Calculated properties

With r²SCAN, we obtain for Li3AuCl4 [R3m] (remark: without LO-TO splitting) a highest Γ-point phonon frequency of 430 1/cm.
Calculations on Al3BP3As [Pmm2] ((001) biaxial strain, ε = +0.5%) with PBEsol yield a lowest optical-branch frequency at the BZ center (negative for an imaginary mode) of 87.38 1/cm, a direction-averaged lattice contribution to the thermal conductivity at 300 K of 29.07 W/m-K and a κl,avg (300 K, no isotope scattering) of 29.17 W/m-K.
Calculations on LaYAuGe [Amm2] with r²SCAN yield a formation energy from the elements of -0.94 eV per atom.
Calculations on Na2YInI6 [R3] with HSE06 yield a computed energy band gap of 3.42 eV.
With r²SCAN+D3(BJ), we obtain for Zr2SSeTe2 [P3m1] a volume of 27.5 Å³ per atom.
With mBEEF, we obtain for HfAuCu4 [F-43m] (remark: doubtful: it includes the strain energy of another functional's geometry) a formation energy from the elements of -0.31 eV per atom.
Calculations on Co2HfGa [P4/mmm] with r²SCAN+SOC yield an electronic DOS in a window of about ±0.2 eV centered on the Fermi energy of 0.611 states/eV per atom.
Calculations on SrMgPdGe2 [I-4m2] (+4.5% [100]/[001] shear strain) with HSE06 (remark: without LO-TO splitting) yield a highest Γ-point phonon frequency of 284 1/cm.
Calculations on LaNiO2 [P4/mmm] ((001) biaxial strain, ε = -0.8%) with PBEsol yield an a of 3.854 Å, a c-axis length of 3.369 Å, a density ρ of 7.619 g/cm³, an average nearest-neighbor distance of 2.085 Å, a shortest Ni–neighbor distance in the first coordination shell of 1.927 Å and a maximum first-shell bond length around nickel of 1.927 Å. Experimentally, unstrained LaNiO2 (infinite-layer tetragonal, P4/mmm) has a = 3.958, c = 3.363 Å (300 K, powder XRD).
With GW (G0W0@PBE), we obtain for HfZr2TiO8 [Pm] a computed energy band gap of 5.66 eV.
With r²SCAN, we obtain for CaMgAu2Al [I-4m2] a volume of 21.2 Å³ per atom.
With HSE06, we obtain for Cu2CdSiSSe3 [Cm] a lowest optical-branch frequency at the BZ center (negative for an imaginary mode) of 52.29 1/cm.
With SevenNet-l3i5 (machine-learned potential), we obtain for Cd3BAsO3 [P6_3/mmc] a volume of 15.7 Å³ per atom.
Calculations on InGaSTe2 [Cc] ((001) biaxial strain, ε = -1%) with GW (G0W0@HSE06) yield a computed minimum direct band gap of 2.496 eV.
Calculations on Mn3Ni2 [P4/mmm] with optB88-vdW+SOC (remark: doubtful) yield a total magnetic moment per atom of 1.82 Bohr magnetons per atom.
With DD-RSH-CAM, we obtain for 2H-YCuO2 [P63/mmc] (+0.8% uniaxial strain along [0001]) a computed energy band gap of 5.08 eV. Measurements on unstrained YCuO2 (phase not stated) find an optical gap of 3.5 eV.
With r²SCAN, we obtain for Hg3Cd3S5Se [P3m1] a formation energy from the elements of -0.52 eV per atom.
With PBEsol, we obtain for Ag2Au [I4/mmm] a lowest optical-branch frequency at the BZ center (negative for an imaginary mode) of 83.99 1/cm.
With HSE06, we obtain for LaCu2Sn3 [P6/mmm] a formation energy from the elements of -0.25 eV per atom.
With N12, we obtain for MgHfZn [P4/nmm] a volume of 18.8 Å³ per atom.
With PBEsol, we obtain for FeGa2Te4 [P-42m] (remark: not the ground state) a volume of 29.1 Å³ per atom.
With DD-r²SCANH, we obtain for BaCaBiBr [R-3m] a computed energy band gap of 3.07 eV.
With r²SCAN+rVV10, we obtain for 4H-tin(IV) sulfide [P6_3mc] (remark: doubtful: it includes the strain energy of another functional's geometry) a formation energy from the elements of -0.58 eV per atom. Experimentally, SnS2 (P-3m1) has a formation enthalpy of -167 kJ/mol, or -0.577 eV/atom (298 K).
With LDA, we obtain for Mg3Hg3Se5Te [P3m1] a volume of 28.1 Å³ per atom.
Calculations on Al5Sn [Cmmm] with PBEsol (remark: without LO-TO splitting) yield a highest Γ-point phonon frequency of 288 1/cm.
With LDA, we obtain for MgCdSi2As4 [I-4] a formation energy from the elements of -0.20 eV per atom.
Calculations on KCoTe2 [R3m] with PBEsol (remark: without LO-TO splitting) yield a highest Γ-point phonon frequency of 233 1/cm.
Calculations on Ca2MnO3 [Immm] with r²SCAN yield a largest single-site spin moment (m_max) of 4.406 μB.
Calculations on Ti2CuPd5 [I4/mmm] ((001) biaxial strain, ε = -1.2%) with TASK yield an electronic DOS in a window of about ±0.2 eV centered on the Fermi energy of 0.650 states/eV per atom, a DOS spin polarization near EF of 90.45 % and a largest single-site spin moment (m_max) of 0.648 μB.
Calculations on TaGa2Co [F222] with r²SCAN yield a density ρ of 11.06 g/cm³, an average nearest-neighbor distance of 2.666 Å, an avg. distance from Co to its 12 NNs of 2.722 Å and an avg. distance from Ga to its 12 NNs of 2.722 Å.
Calculations on CdY2Ag [Fm-3m] with r²SCAN (remark: without LO-TO splitting) yield a highest Γ-point phonon frequency of 145 1/cm.
Calculations on BaLa2ZnTe5 [I4/mcm] with PBEsol (remark: without LO-TO splitting) yield a highest Γ-point phonon frequency of 217 1/cm.